First-principles data

Formula & Space group & Case & Method & Remark & Result & measured \\
\hline
NiCo2Pd & P3m1 & - & GGA-PBEsol & - & density of states within about 0.2 eV of the Fermi level 0.937 states/eV per atom; mean Fermi velocity 3.361 10⁵ m/s; spin polarisation near the Fermi level -61.14 %; largest spin moment on one atom 1.720 μB; orbital moment of the most magnetic element 0.083 μB; shear modulus (Hill average) 95.92 GPa & - \\
La4CoPdN4 & Cmmm, No. 65 & - & PBEsol+SOC & - & calculated band gap 0.0 eV & - \\
Mn2CoMg & F-43m, No. 216 & - & SevenNet-0 (machine-learned potential) & not the ground state; without LO-TO splitting & highest zone-center phonon 263 cm⁻¹ & - \\
Ag2ZnSiSSe3 & Cm, No. 8 & -2.4% biaxial strain in the (001) plane & r2SCAN meta-GGA & - & electron effective mass 0.17 electron masses & - \\
RaSr2RhO5 & Immm, No. 71 & - & HSE06 hybrid DFT & doubtful: the k-mesh, or the interpolation on it, may be too coarse & density of states within about 0.2 eV of the Fermi level 0.116 states/eV per atom & - \\
InNbBr5 & Imma, No. 74 & - & GGA-PBEsol & - & formation energy -0.9 eV per atom & - \\
CrB3 & R-3m, No. 166 & on the lattice of MoB3 & HSEsol & - & calculated band gap 0.0 eV & - \\
Ge2SnSiO8 & Pmmm, No. 47 & +2% uniaxial strain along [001], other dimensions held & MACE-MPA-0 (machine-learned potential) & - & energy relative to the unstrained cell 4.796 meV/atom; uniaxial stress, positive in tension 7.402 GPa & - \\
TiPt3S8 & C2/m, No. 12 & - & rVV10 & - & volume 20 Å³ per atom & - \\
Mn3Sn & P63/mmc, No. 194 & - & GGA-PBEsol & - & magnetic moment 1.2 μB per atom & - \\
delta-Ni2Al3 & P-3m1, No. 164 & - & r2SCAN meta-GGA & - & density 4.873 g/cm³; mean distance to the nearest neighbour 2.420 Å; lattice constant a 4.006 Å; lattice constant c 4.863 Å; mean distance from the Ni site to its 11 nearest neighbours 2.529 Å & density 4.9 g/cm³, a = 4.036, c = 4.9 Å \\
NbVBr6 & Fm-3m & - & SCAN & - & density of states within about 0.2 eV of the Fermi level 0.552 states/eV per atom; spin polarisation near the Fermi level -99.83 %; largest spin moment on one atom 2.581 μB & - \\
C2H8N2 & P21/c & at 2 GPa & DD-r2SCANH & - & calculated smallest direct gap 8.022 eV & - \\
CaNiO3 & Pm-3m, No. 221 & - & HSE12s & - & lowest optical phonon at the zone centre (negative if imaginary) 118.8 cm⁻¹ & - \\
I2Br & C2 & +1% uniaxial strain along [100], other dimensions held & evGW0@r2SCAN & doubtful: the step to a band edge, which was taken from another method's bands, may not hold here & calculated smallest direct gap 3.084 eV & - \\
CdCr2SnO6 & R3, No. 146 & - & r2SCAN meta-GGA & - & electron effective mass 0.45 electron masses & - \\
Rh4NiCu & P3m1 & -2.4% uniaxial strain along [0001] & PBEsol+SOC & - & density of states within about 0.2 eV of the Fermi level 1.514 states/eV per atom; largest spin moment on one atom 0.658 μB; largest orbital moment on one atom, in size 0.055 μB & - \\
VCo4Ga3 & Cmcm, No. 63 & - & SevenNet-0 (machine-learned potential) & - & volume 12 Å³ per atom & - \\
CsTiS2 & R3m, No. 160 & - & MACE-MPA-0 (machine-learned potential) & - & bulk modulus 48 GPa & - \\
Sr2YBiO2Te3 & Cm & -1.2% biaxial strain in the (001) plane & r2SCAN meta-GGA & - & hole mass (harmonic mean over directions) 0.549 m_e; energy relative to the unstrained cell 2.221 meV/atom; mean in-plane stress, positive in tension -1.000 GPa & - \\
TiPt2Se5Te & Cm, No. 8 & - & r2SCAN+rVV10 & - & calculated smallest direct gap 0.352 eV & - \\
SnGe11Si2 & R3m, No. 160 & at 2 GPa & r2SCAN meta-GGA & - & lattice constant a 3.995 Å; lattice constant c 68.63 Å; density 5.113 g/cm³; mean distance to the nearest neighbour 2.427 Å; shortest distance from Ge to its first shell of neighbours 2.382 Å; longest distance from Ge to its first shell of neighbours 2.615 Å & - \\
MnTe3 & P21/m, No. 11 & - & MS1 & doubtful: it includes the strain energy of another functional's geometry & formation energy -0.1 eV per atom & - \\
RhCu7 & P-6m2 & at 10 GPa & r2SCAN meta-GGA & - & lattice constant a 3.990 Å; lattice constant c 7.131 Å; density 9.253 g/cm³; mean distance to the nearest neighbour 2.313 Å & - \\